First-principles data

compound & symmetry & system & measured & method & remark & average volume per atom [Å³ per atom] \\
\hline
rhombohedral InGa$_{4}$NAs$_{4}$ & No. 160 & - & - & PET-MAD-S 1.6 (machine-learned potential) & - & 21.2 \\
ilmenite AgSbO3 & R-3 & - & AgSbO3 (Fd-3m): volume = 13.44 Å³/atom (298 K, diffraction) & LDA & doubtful: it relaxed to a cell whose proportions differ from the given one's by over 8% & 13.2 \\
orthorhombic Li$_{3}$NbS$_{2}$Se$_{2}$ & No. 35 & - & - & vdW-DF-C09 & - & 28.7 \\
tetragonal Rb$_{3}$TcO$_{4}$ & No. 121 & uniaxial strain ∥ [100]: +1% & - & MACE-MPA-0 (machine-learned potential) & - & 22.3 \\
hexagonal ZrTiSi & No. 189 & - & - & SevenNet-l3i5 (machine-learned potential) & - & 17.7 \\
SnTeSe4 & C2/m & - & - & HSE06+D3(BJ) & - & 25.0 \\
hexagonal Hg$_{3}$S$_{2}$Se & No. 186 & at p = 2 GPa & - & TM & - & 26.1 \\
tetragonal OsSn$_{2}$ & No. 140 & - & - & r²SCAN & - & 19.8 \\
SnGe3SSe3 & Cm & - & - & PET-OMat-S (machine-learned potential) & - & 24.4 \\
Ti3Se5 & C2/c & +2.4% uniaxial strain along [010] & - & r²SCAN & - & 21.2 \\
tetragonal Nb$_{3}$Mo$_{5}$ & No. 123 & - & - & r2SCAN+SOC & - & 16.4 \\
orthorhombic Ag$_{7}$Ga & No. 69 & - & - & r²SCAN & - & 17.1 \\
Zn2InP2 & I4/mmm & - & - & LDA & - & 18.4 \\
trigonal HgZn$_{2}$S$_{2}$Te & No. 156 & - & - & r²SCAN & - & 24.5 \\
V2ReS6 & Cm & - & - & HSE06+D3(BJ) & - & 15.5 \\
monoclinic MgMnMo$_{2}$O$_{8}$ & No. 3 & +1% equibiaxial strain in (010) & - & GGA-PBEsol & - & 11.0 \\
CsIBr6 & R-3 & - & - & rSCAN & - & 36.8 \\
tetragonal Ta$_{6}$Mo & No. 139 & at p = 3 GPa & - & EAM (force field) & - & 17.4 \\
orthorhombic Y$_{6}$Rh$_{2}$Al$_{5}$ZnGe$_{4}$ & No. 38 & - & - & r2SCAN+D3(BJ) & - & 19.3 \\
hexagonal W$_{2}$TiSe$_{6}$ & No. 187 & - & - & GFN1-xTB (tight binding) & doubtful: it relaxed to a cell whose proportions differ from the given one's by over 8% & 19.3 \\
tetragonal Cr$_{8}$Ir & No. 139 & uniaxial strain ∥ [001]: -1.5% & - & GGA-PBEsol & - & 11.5 \\
monoclinic SbGaCl$_{6}$ & No. 5 & - & SbGaCl6 (P21/c): volume = 29.48 Å³/atom (diffraction) & r2SCAN+D3(BJ) & - & 26.2 \\
orthorhombic Sr$_{2}$Pd$_{2}$Ag & No. 71 & - & - & r²SCAN & - & 24.4 \\
trigonal SrZnBiH & No. 156 & - & - & r²SCAN & - & 22.5 \\
NiAgRh5 & R3m & - & - & r²SCAN & - & 13.8 \\
YScAlIn3Te6 & C2 & C2 order with 53% unlike pairs & - & GGA-PBEsol & - & 29.0 \\
rhombohedral CuSnBi & No. 166 & at p = 3 GPa & - & r²SCAN & - & 23.4 \\
tetragonal TiV$_{5}$C$_{4}$ & No. 83 & - & - & SevenNet-l3i5 (machine-learned potential) & - & 9.7 \\
orthorhombic Ag$_{5}$PO$_{4}$F$_{2}$ & No. 38 & uniaxial strain ∥ [100]: +3% & - & SOGGA & - & 13.3 \\
ZrHfO4 & R-3m & - & - & SevenNet-l3i5 (machine-learned potential) & - & 11.1 \\
Ga4SbBi3 & R3m & - & - & r²SCAN & - & 31.2 \\
CdHgSeTe & R3m & - & - & r²SCAN & - & 32.3 \\